strontium tin oxide (SrSnO₃) (Imma), -0.75% biaxial strain in the (001) plane
functional: DFT-PBE
a: 5.735 Å
unit-cell edge length b: 8.077 Å
lattice parameter c: 5.851 Å
theoretical density: 6.233 g/cc
mean nearest-neighbour (NN) spacing: 2.161 Å
minimum first-shell coordination distance d_min of Sn: 2.072 Å
experimental value: unstrained SrSnO3 (orthorhombic, Pnma): density 6.56 g/cm³ (powder, X-ray density)

ZrWSe₂Te₂ (P2/m)
functional: rVV10
mean density of states in a window of roughly ±0.2 eV centred on E_F: 0.559 states/eV per atom

ordered Ta₀.₅Nb₀.₅C (Cm), -0.5% uniaxial strain along [001]
functional: DFT-PBEsol
a: 16.34 Å
unit-cell edge length b: 3.147 Å
lattice parameter c: 5.414 Å
theoretical density: 11.29 g/cc
mean nearest-neighbour (NN) spacing: 2.211 Å
minimum first-shell coordination distance d_min of C: 2.204 Å

ordered SnS₁.₅Se₀.₅ (P2₁/m)
functional: r²SCAN+rVV10
remark: doubtful: it includes the strain energy of another functional's geometry
formation enthalpy: -0.55 eV per atom

HfTa₂NbC₄ (I4/mmm), +0.75% biaxial strain in the (110) plane
functional: DFT-PBEsol
lattice strain Δd/d_0 of the (110) planes: -0.408 %

cubic perovskite strontium titanium oxide, +1.5% biaxial strain in the (001) plane, other dimensions held
functional: DFT-PBE
calculated E_g: 1.72 eV
experimental value: unstrained SrTiO3 (Pm-3m): band gap 3.2 eV (bulk)

gallium monoselenide (GaSe), 2D sheet, +1% biaxial strain in its plane
functional: MACE-MPA-0 (machine-learned potential)
remark: without LO-TO splitting
maximum zone-center phonon frequency (no LO-TO splitting): 277 1/cm

EuCo₂Al₉ (P6/mmm), at 15 GPa
functional: DFT-PBE
a: 7.571 Å
lattice parameter c: 3.677 Å
theoretical density: 4.664 g/cc
mean nearest-neighbour (NN) spacing: 2.416 Å
minimum first-shell coordination distance d_min of Co: 2.186 Å
longest Co bond length in the first coordination shell: 2.462 Å
experimental value: EuCo2Al9 (P6/mmm) at ambient pressure: a = 7.865, c = 3.898 Å (293 K, diffraction)

Sn2SSe (Pmc21)
functional: DFT (LDA)
mean atomic volume: 24.4 Å³ per atom

MnCdTe₂ (R3m), at 1 GPa
functional: DFT-PBEsol
remark: not the ground state
mean atomic volume: 31.5 Å³ per atom

RhTi₅Al₆ (P4/mmm)
functional: MACE-MPA-0 (machine-learned potential)
G_VRH: 71.22 GPa
aggregate Young's modulus Y (VRH): 180.7 GPa
C11: 230.7 GPa
C12: 51.60 GPa
C13: 109.7 GPa
C33: 168.4 GPa

niobium monoarsenide (NbAs) (P-6m2)
functional: CHGNet 0.3.0 (machine-learned potential)
mean atomic volume: 17.9 Å³ per atom
experimental value: NbAs (I41md): volume 17.39 Å³/atom (diffraction)

ZrSiC₂ (P6₃mc), -1% biaxial strain in the (0001) plane
functional: optB88-vdW
calculated direct gap E_g,dir: 0.865 eV

cubic perovskite lead zirconium oxide
functional: DFT-PBE
formation enthalpy: -2.46 eV per atom

In₂GaAs₃ (I-4m2)
functional: PBEsol+D3
lowest zone-centre optic mode frequency (negative when imaginary): 45.72 1/cm

H2CdSnO4 (Pm)
functional: GW (G0W0 from PBE)
calculated direct gap E_g,dir: 2.630 eV